First-principles data

ordered Ge0.5Si0.5O2 (Cmmm, orthorhombic) (-0.8% biaxial strain in the (010) plane) was studied in r²SCAN, where its volume equals 8.4 Å³/atom. ScInTe2 (R-3m, rhombohedral) was studied in PET-OMAD-S (machine-learned potential), where its volume equals 29.1 Å³/atom. Within r²SCAN, ordered Cd0.5Hg0.5S (P3m1, trigonal) is found to have a volume of 25.7 Å³/atom. Within PET-MAD-S 1.6 (machine-learned potential), Cs2InAs (Amm2, orthorhombic) is found to have a volume of 42.8 Å³/atom. HfZrTi2S8 (P3m1) (-1% uniaxial strain along [11-20]) was studied in MACE-MPA-0+D3(BJ) (machine-learned potential), where its volume equals 20.3 Å³/atom. Within PBEsol, GeSiCSn (P3m1, trigonal) (at 5 GPa) is found to have a volume of 17.5 Å³/atom. Zn2GeSiN4 (I-4) (-3% biaxial strain in the (001) plane) was studied in PET-MAD-S 1.6 (machine-learned potential), where its volume equals 10.4 Å³/atom. Experiment gives KNa2AuO2 (Pnnm) a volume of 18.71 Å³/atom (diffraction). Within HSE06, KNa2AuO2 (Pnnm, orthorhombic) is found to have a volume of 18.2 Å³/atom.